First-principles data

* Hf1 Nb1 O6 Pb2 in No. 123, under 9 GPa: GGA-PBE volume 13 Å³/atom
* Cd4S3Se in Cm, -4.5% biaxial strain in the (001) plane: Stillinger-Weber (force field) volume 24 Å³/atom
* TaW4CN4 in P-6m2, +1% biaxial strain in the (0001) plane: GGA-PBE volume 11 Å³/atom
* Cu1 O4 Sn2 Zn1 in No. 99, under 2 GPa: PBE+D3(BJ) volume 14 Å³/atom
* As2 Ba1 Co1 Fe1 in No. 119, (100) biaxial strain, ε = +2.4%: MACE-MPA-0 (machine-learned potential) volume 20 Å³/atom
* Sb2 Se3 in No. 62, under uniaxial strain of +0.75% in the [010] direction: MACE-MPA-0+D3(BJ) (machine-learned potential) volume 27 Å³/atom; vs experimental value: unstrained Sb2 Se3 (Pnma): volume = 27.09 Å³/atom (diffraction)
* W5GeSi9 in Fmm2: GGA-PBE volume 14 Å³/atom
* Cd1 S5 Se1 Zn5 in No. 156: revPBE+D3(BJ) volume 21 Å³/atom